DFT results

Q: What does AM05 give for FeNi$_{4}$ (Immm) ((100) plane strained biaxially by +1.5%)?
A: The net spin moment is 1.04 μB/atom.
In the lab, unstrained Fe0.2Ni0.8 (alloy, Fm-3m) shows a saturation moment per atom of 1.06 μB (magnetization below 5 K).

Q: What does DFT-PBEsol give for SrRuO3 (I4/mcm) (-1% biaxial strain in the (110) plane)?
A: The net spin moment is 0.30 μB/atom.
Experiment gives unstrained SrRuO3 (Pnma) a saturation moment per atom of 0.32 μB.

Task: estimate the DFT-PBEsol result for AgNi5 (Cmmm).
Answer: net spin moment 0.44 μB/atom

Task: estimate the PBEsol+SOC result for Cs$_{2}$NiPdCoS$_{4}$ (C2/m).
Answer: net spin moment 0.11 μB/atom

Q: What does PBEsol+U give for NiV2O6 (C2/m)?
A: The net spin moment is 0.22 μB/atom.

Task: estimate the DFT (LDA) result for VTe2 (P63mc).
Answer: net spin moment 0.28 μB/atom

Task: estimate the DFT-PBEsol result for EuSnSeTe (R$\bar{3}$m).
Answer: net spin moment 1.75 μB/atom

Task: estimate the WC result for BaSrFe$_{2}$O$_{6}$ (Fm$\bar{3}$m).
Answer: net spin moment 0.69 μB/atom

Task: estimate the r²SCAN+SOC result for NaEuS$_{2}$ (R$\bar{3}$m).
Answer: net spin moment 1.50 μB/atom

Q: What does optB88-vdW give for Ir$_{2}$NiAu$_{2}$ (R$\bar{3}$m)?
A: The net spin moment is 0.03 μB/atom.

Task: estimate the MN15-L result for VRuIr$_{2}$O$_{8}$ (Immm) (remark: doubtful: the cells may be in different spin or electronic states, so their differences needn't come from the stated change).
Answer: net spin moment 0.11 μB/atom

Q: What does HISS give for ZrSc2Fe3Pt6 (C2/m)?
A: The net spin moment is 0.72 μB/atom.

Task: estimate the DFT-HSE06 result for FeTiF$_{6}$ (P$\bar{1}$) (remark: not the ground state).
Answer: net spin moment 0.00 μB/atom

Q: What does optB86b-vdW give for La$_{2}$MnFeO$_{6}$ (R$\bar{3}$)?
A: The net spin moment is 0.70 μB/atom.

Task: estimate the r²SCAN+SOC result for 1T-VS$_{2}$ (P$\bar{3}$m1).
Answer: net spin moment 0.33 μB/atom

Task: estimate the vdW-DF-C09 result for FeRhPt4 (Amm2) (on the lattice of FeRhNi4).
Answer: net spin moment 0.58 μB/atom